Calculated properties

tetragonal Rb2AgInBrCl5 (I4mm) | DFT-PBEsol (remark: doubtful) | directionally averaged hole effective mass (harmonic mean): 0.524 m₀
trigonal HfTi2N3 (P-3m1), neutral missing N atom (next to 6 Ti), 24-atom host supercell, chemical potentials taken from the elemental phases | DFT-PBE (remark: doubtful: it includes the strain energy of another functional's geometry) | defect formation enthalpy ΔH_f: 2.6 eV
Ba4SiGe3O12 (P1) | DFT-r2SCAN | calculated VBM–CBM gap: 4.3 eV
molybdenum(IV) sulfide (MoS2), neutral S antisite on the Mo site in a sheet, supercell of 36 atoms | AM05 | IP: 5.4 eV
CsCl-type MgPd (Pm-3m) | MACE-MPA-0 (machine-learned potential) | V/N: 16 A^3/atom [expt.: volume = 15.19 Å³/atom (diffraction)]
TiW2 (Cmmm), (010) surface, 20.2 Å film | DFT-PBE | average nearest-neighbor distance: 2.699 Å | slab thickness d between the centres of the outermost atoms: 17.86 Å | smallest interatomic separation: 2.681 Å
zinc-blende AlAs (F-43m) | HSE06@PBE | calculated direct band gap: 2.532 eV [expt.: smallest direct gap = 3.14 eV (zincblende, 300 K, transmission)]
ZrTiN2 (R-3m), neutral N vacancy (next to 6 Ti), 32-atom cell, from the pure elements | DFT-PBE | defect formation enthalpy ΔH_f: 2.5 eV
trigonal GaAl2P2As (P3m1), neutral P antisite on the As site, supercell of 24 atoms | DFT-PBE | calculated max. energy gap near E_F: 1.430 eV | calculated HOMO-LUMO gap: 1.430 eV
zirconium monocarbide (ZrC), slab model of the (001) surface, approximately 9 Å thick, with V on the outermost Zr sites | revPBE | E_vac − E_F: 4.3 eV
monoclinic zinc(II) sulfide (ZnS) (Cm), neutral S antisite on the Zn site (site 5 of 5), 30-atom supercell, Zn-rich conditions | DFT-PBE (remark: doubtful: it includes the strain energy of another functional's geometry) | defect formation enthalpy ΔH_f: 5.6 eV
hexagonal CoAg (P-6m2), (11-20) face, slab thickness = 9.3 Å | DFT (LDA) (remark: doubtful: it includes the strain energy of another functional's geometry) | surface energy per unit area: 1.6 J/m^2
trigonal Ge4Si3C (P3m1), (11-20) face, slab thickness = 9.4 Å | DFT-r2SCAN | surface energy per unit area: 0.7 J/m^2
orthorhombic ordered Sn0.3125Ge0.6875 (Pmm2), neutral missing Ge atom (site 4 of 7), 32-atom supercell, Sn-rich conditions | DFT-r2SCAN (remark: doubtful: it includes the strain energy of another functional's geometry) | defect formation enthalpy ΔH_f: 1.9 eV
wurtzite Si0.5Ge0.5, substitutional Bi impurity at the Ge site, substituted fraction x = 1/24 | DFT-PBE | unit-cell parameter a: 3.973 Å | cell length c: 6.513 Å | mean distance between the dopant and its 4 nearest neighbours: 2.680 Å | atomic volume change ΔΩ/Ω_0: 1.616 %
monoclinic ordered Hf0.5Zr0.5Se3 (Pm), atomically thin sheet, 1L | DFT-PBE (remark: doubtful: it includes the strain energy of another functional's geometry) | ΔE_f: -1.1 eV per atom
HfPt2Se6 (C2/m) | DFT (LDA) (remark: doubtful: it includes the strain energy of another functional's geometry) | ΔE_f: -0.7 eV per atom
orthorhombic ordered Mg0.25Zn0.75O (Amm2) | DFT (LDA) (remark: doubtful: it includes the strain energy of another functional's geometry) | ΔE_f: -2.0 eV per atom
beta-cuprous iodide (P63mc), (10-10) face, slab thickness = 14.5 Å | DFT-PBEsol | surface energy per unit area: 0.2 J/m^2
hexagonal tungsten disulphide (WS2) (P63/mmc), atomically thin sheet, 4 layers thick | rev-vdW-DF2 | electron affinity: 4.2 eV [expt.: WS2 (R3m): electron affinity = 3.62 eV (film, 1 layer, inverse photoemission with UPS)]
rhombohedral InAlO3 (R3) | DFT-r2SCAN | conduction-band effective mass: 0.31 m₀
Heusler Ni2MnSn (Fm-3m), (110) face, slab thickness = 8.4 Å | DFT-PBEsol | D(E) averaged from about 0.2 eV below to about 0.2 eV above E_F: 0.637 states/eV per atom | spin polarization P close to the Fermi level: -28.91 % | max. atomic spin moment m_s: 3.682 Bohr magnetons
rhombohedral HfTaC2 (R-3m), (10-10) face, slab thickness = 5.6 Å | optB88-vdW | D(E) averaged from about 0.2 eV below to about 0.2 eV above E_F: 0.551 states/eV per atom
orthorhombic ordered In0.25Al0.75Sb (Pmm2) | MACE-MPA-0 (machine-learned potential) | elastic Debye temperature θ_D: 235.1 K
orthorhombic ordered Zr0.75Ti1.25N (Amm2), neutral Ti antisite on the Zr site (site 2 of 3), supercell of 24 atoms | DFT-PBE | D(E) averaged from about 0.4 eV below to about 0.4 eV above E_F: 0.545 states/eV per atom
rhombohedral HfSiC2 (R3m), substitutional In impurity at the Si site, substituted fraction x = 1/7 | DFT-PBEsol (remark: doubtful) | total magnetization of the cell: 0.236 Bohr magnetons | max. atomic spin moment m_s: 0.007 Bohr magnetons
tetragonal lead titanium oxide, substitutional Bi impurity at the Ti site, substituted fraction x = 1/6 | DFT (LDA) (remark: doubtful: it includes the strain energy of another functional's geometry) | substitutional energy: 7.7 eV
elemental iron (Fe), slab model of the (111) surface, approximately 10 Å thick, with Ru on the outermost Fe sites | DFT-PBEsol (remark: doubtful) | E_vac − E_F: 5.3 eV
Si2GeSn (R3m), (11-20) surface, 8.3 Å film, hydrogen-capped | DFT-HSE06 | calculated VBM–CBM gap: 1.8 eV
CuGaAl, slab model of the (110) surface, approximately 8 Å thick, with In on the outermost Al sites | DFT (LDA) | E_vac − E_F: 4.7 eV
tetragonal ordered In0.5Al0.5Sb (I-42d), (110) face, slab thickness = 6.7 Å | revPBE+D3(BJ) | electron affinity: 4.3 eV
rock-salt SnS (Fm-3m) | PET-MAD-S 1.6 (machine-learned potential) | highest Gamma-point phonon wavenumber of the calculated cell: 96.19 1/cm